{"compound": "Au1 Ni1 Pt2 Sc4", "space_group": "R-3m", "method": "PET-OMat-S (machine-learned potential)", "remark": "without LO-TO splitting", "highest optical phonon frequency at Γ [cm^-1]": 250}
{"compound": "Ag3AuCd2O8", "space_group": "P-1", "system": "-3.6% biaxial strain in the (010) plane", "method": "r2SCAN", "distance from Ag to its farthest first-shell neighbor [Å]": 2.019, "ε_zz (z normal to the (010) plane) [%]": 3.903}
{"compound": "wurtzite zinc(II) sulfide", "space_group": "P63mc", "system": "wurtzite-type initial configuration", "method": "TPSS", "remark": "doubtful: it includes the strain energy of another functional's geometry", "E − E(P63mc) [meV per atom]": 0.42}
{"compound": "C7H7NO2S4", "space_group": "P21/c", "method": "rVV10", "atomic volume [Å^3/atom]": 12.0, "measured": "volume = 11.97 Å³/atom (100 K, diffraction)"}
{"compound": "Al3 Ge2 La3 Ni1", "space_group": "P-62m", "method": "PBEsol+DMFT", "highest long-lived on-site d-electron moment in the paramagnetic (PM) phase [Bohr magnetons]": 0.104, "maximum short-time (τ = 0) d-shell moment [Bohr magnetons]": 1.023, "quasiparticle mass enhancement 1/Z": 1.091}
{"compound": "Al2 Ga2 N7 Sc3", "space_group": "R3m", "system": "+1.2% [11-20] uniaxial strain", "method": "r2SCAN", "theoretical direct gap E_g,dir [eV]": 1.715}
{"compound": "V4Pt", "space_group": "Fmmm", "system": "at 12 GPa", "method": "HISS", "density of states N(E) averaged over approximately E_F ± 0.2 eV [states/eV per atom]": 0.653}
{"compound": "Al2 Ni1 Sc1", "space_group": "Cmcm", "system": "uniaxial [100] strain of +3.6%, laterally clamped", "method": "r2SCAN", "589 nm reflectivity [%]": 54.39, "real part of the complex refractive index at 589 nm": 2.947, "k at 589 nm": 3.204, "real part of the complex refractive index at 193 nm": 1.207, "k at 193 nm": 2.440}
{"compound": "tantalum metal", "space_group": "Fm-3m", "method": "PBEsol", "density of states N(E) averaged over approximately E_F ± 0.2 eV [states/eV per atom]": 1.208, "⟨v_F⟩ [10⁵ m/s]": 5.731}
{"compound": "Al1 B2 N3", "space_group": "C2/m", "system": "0.5 GPa", "method": "r2SCAN+rVV10", "distance from N to its farthest first-shell neighbor [Å]": 1.515, "relative volume change [%]": -1.339}
{"compound": "Pb1 Si1 Sr1", "space_group": "Pnma", "method": "MACE-MPA-0 (machine-learned potential)", "atomic volume [Å^3/atom]": 28.7}
{"compound": "Al1 Ir1 Li1 Nb1", "space_group": "F-43m", "method": "optB86b-vdW", "bulk elastic modulus [GPa]": 175}
{"compound": "Cu1 Pt2", "space_group": "Fd-3m", "method": "HSE06", "atomic volume [Å^3/atom]": 16.2}
{"compound": "Al1 As1 In4 P4", "space_group": "I-4m2", "method": "MACE-MPA-0 (machine-learned potential)", "G_H [GPa]": 29.32, "VRH-averaged elastic modulus E [GPa]": 77.15, "C11 [GPa]": 118.8, "C12 [GPa]": 32.43, "C13 [GPa]": 58.03, "C33 [GPa]": 93.11}
{"compound": "wurtzite zinc telluride", "space_group": "P63mc", "system": "-1.5% (11-20) biaxial strain", "method": "PBEsol+D3", "atomic volume [Å^3/atom]": 27.7, "measured": "unstrained ZnTe (P63mc): volume = 27.59 Å³/atom (diffraction)"}
{"compound": "Ba1 Fe4 O7", "space_group": "P63/m", "method": "PBEsol+DMFT", "remark": "not the ground state", "highest long-lived on-site d-electron moment in the paramagnetic (PM) phase [Bohr magnetons]": 4.720, "maximum short-time (τ = 0) d-shell moment [Bohr magnetons]": 4.745}
{"compound": "hafnium dioxide", "space_group": "P3121", "method": "AM05+U", "theoretical direct gap E_g,dir [eV]": 4.805, "measured": "HfO2 (monoclinic, P21/c): smallest direct gap = 5.61 eV (powder, 300 K, diffuse reflectance)"}
{"compound": "Cu2 Ge1 Hf2 Sb2 Si1", "space_group": "P-4m2", "method": "LDA", "atomic volume [Å^3/atom]": 17.3}
{"compound": "BaCdSeTe", "space_group": "R3m", "method": "PET-MAD-S 1.6 (machine-learned potential)", "wavenumber of the lowest-lying optical phonon at the Brillouin zone centre (negative if imaginary) [cm^-1]": 52.33}
{"compound": "Fe2MnNiGe8", "space_group": "Immm", "method": "r2SCAN", "remark": "doubtful", "atomic volume [Å^3/atom]": 17.1}
{"compound": "Cu1 P3 Pb1 Si1", "space_group": "Cm", "method": "r2SCAN", "density of states N(E) averaged over approximately E_F ± 0.4 eV [states/eV per atom]": 0.196}
{"compound": "Ba3Sc2Cu2O5S2", "space_group": "I4/mmm", "system": "-0.5% biaxial strain in the (110) plane", "method": "HSE06", "theoretical direct gap E_g,dir [eV]": 2.980, "measured": "unstrained Ba3Sc2Cu2O5S2 (I4/mmm): band gap = 3.27 eV (powder, diffuse reflectance)"}
{"compound": "Ag1 Al1 Cu1 Pt1", "space_group": "F-43m", "method": "r2SCAN-L", "density of states N(E) averaged over approximately E_F ± 0.2 eV [states/eV per atom]": 0.327, "⟨v_F⟩ [10⁵ m/s]": 10.57}
{"compound": "C10H2I2O2S2", "space_group": "P21/c", "system": "4.5 GPa", "method": "HSE12", "theoretical direct gap E_g,dir [eV]": 1.102, "direction-averaged hole mass m_h (harmonic mean) [m_0]": 0.976}
{"compound": "Pd2 Ru1 Si5 Ti1", "space_group": "P3m1", "method": "r2SCAN", "589 nm reflectivity [%]": 49.07, "real part of the complex refractive index at 589 nm": 3.283, "k at 589 nm": 2.728, "real part of the complex refractive index at 193 nm": 1.936, "k at 193 nm": 2.436}
{"compound": "Ca1 Pb4 S5", "space_group": "I4/m", "method": "r2SCAN", "electron effective mass [m_0]": 0.27}
{"compound": "Ga4 Mn2 Sc1", "space_group": "I4/mmm", "method": "HISS", "remark": "doubtful", "atomic volume [Å^3/atom]": 17.0}
{"compound": "CrGaF6", "space_group": "R-3", "method": "PBEsol+SOC", "theoretical electronic band gap [eV]": 1.71}
{"compound": "Mo1 S3 Se1 Ti1", "space_group": "R3m", "method": "HSE06+D3(BJ)", "E_form [eV atom⁻¹]": -1.16}
{"compound": "Au1 Cs1 Hg1 S2", "space_group": "Cmme", "method": "r2SCAN", "G_H [GPa]": 5.51, "VRH-averaged elastic modulus E [GPa]": 15.15, "Hill-averaged Poisson ratio": 0.374, "isotropic aggregate V_P [km s⁻¹]": 2.024, "transverse elastic wave velocity in the polycrystal [km s⁻¹]": 0.908}
{"compound": "CrSb2", "space_group": "Pnn2", "system": "+1% uniaxial strain along [100]", "method": "LDA", "density of states N(E) averaged over approximately E_F ± 0.4 eV [states/eV per atom]": 0.419, "largest local magnetic moment (spin contribution) [Bohr magnetons]": 2.928, "measured": "unstrained CrSb2 (orthorhombic marcasite, Pnnm): ordered moment = 1.9 μB (for Cr, neutron diffraction)"}
{"compound": "Co2 Si2 Y1", "space_group": "I4/mmm", "system": "20 GPa", "method": "r2SCAN+rVV10", "atomic volume [Å^3/atom]": 13.0}